Task: estimate the rVV10 result for a free-standing 2D crystal of bulk Janus 3R-MoSSe (3 ML) (remark: doubtful).
Answer: E_vac − E_CBM 3.8 eV

Q: What does revPBE+D3 give for the (100) surface plane of Ga2AlPAs2 (space group I-4m2, tetragonal) (4.0 Å slab)?
A: The E_vac − E_CBM is 3.4 eV.

Q: What does r2SCAN+D4 give for a sheet of skippenite (Bi2Se2Te) (space group R-3m) (2 layers)?
A: The computed electronic band gap is 1.0 eV.
In experiments on bulk Bi2Se2Te (alloy, R-3m), the band gap is 0.25 eV (ARPES at 10-80 K).

Task: estimate the GGA-PBEsol result for TaTi2C3 (space group Immm, orthorhombic).
Answer: ρ 8.413 g cm⁻³, average nearest-neighbor distance ⟨dNN⟩ 2.161 Å, unit-cell edge length a 3.079 Å, lattice parameter b 4.348 Å, lattice parameter c 9.222 Å and avg. distance from Ta to its 6 NNs 2.185 Å